DFT results

compound, space group, system, theory, result, experiment
K2Pd3Te4, P6_222, -, DFT-HSE06, formation energy -0.80 eV/atom, -
CoNi2, Immm, -, DFT-r2SCAN, D_calc 9.24 g/cm³; E_hull (compound itself excluded from the hull) 6 meV/atom; E_coh 4.69 eV/atom; N(EF) 0.75 per eV per atom, -
Cs4Zn2SnGeTe8, F222, -, DFT-HSE06, theoretical E_gap 1.66 eV, -
Al2Ge2S7, Pmn2_1, -, "Meep, on r²SCAN with the gap of HSE06", wire grid polarizer contrast ratio at 193 nm 42.9 dB; transmission of the wire grid at 193 nm 18 %, -
SrHg3Ti4O12, P63/mcm, -, "Meep, on r²SCAN with the gap of HSE06", flat-lens zone efficiency at λ = 532 nm 59 %, -
Ti2Sn3O10, Cmm2, (010) face, DFT-r2SCAN, surface energy 0.94 J m⁻², -
Be2PtS3, P-4m2, -, DFT-HSE06, magnetic moment per atom 0.00 μB per atom, -
Ba3Zn7O10, Pnnm, -, DFT-r2SCAN, G 28 GPa; modulus of elasticity 74 GPa, -
Lu5Y5Ni8Au2Sn2Bi6Sb2, I-4, temperature: 300, "Boltzmann equation in PET-MAD, on a structure that the potential relaxed and DFT didn't", "Tr(κL)/3 at 300 K (BTE, ML interatomic potential) 1.81 W/(m·K); phonon thermal conductivity in the direction of highest conductivity at 300 K from Boltzmann transport calculations with an ML potential 1.95 W/(m·K); MLIP-BTE phonon thermal conductivity at 300 K, minimised over all directions 1.73 W/(m·K); max-to-min anisotropy ratio of the phonon thermal conductivity at 300 K from BTE calculations with a machine-learned force field 1.13; average isotopically pure lattice thermal conductivity at 300 K (BTE, machine-learning potential) 1.81 W/(m·K); phonon ⟨Γ/ω⟩ at 300 K (MLIP, BTE) 1.20 %", -
B2 TiOs, -, -, DFT-r2SCAN, volume per atom 14.6 Å3/atom, volume = 14.47 Å³/atom (diffraction)
CsRb3(SeH)2I2, R3m, -, r²SCAN+rVV10, mean refractive index change per unit pressure 44.26 10⁻³ per GPa; stress-optical constant C_max 32.03 per TPa; max. AOFM for longitudinal acoustic waves 55.80 10⁻¹⁵ s³/kg; Brillouin figure (n⁷p²/ρv)_max 312.1 10⁻⁹ m² s/kg, -
monoclinic NaSbS2, C2/c, -, r²SCAN+rVV10, G 17 GPa; modulus of elasticity 43 GPa, -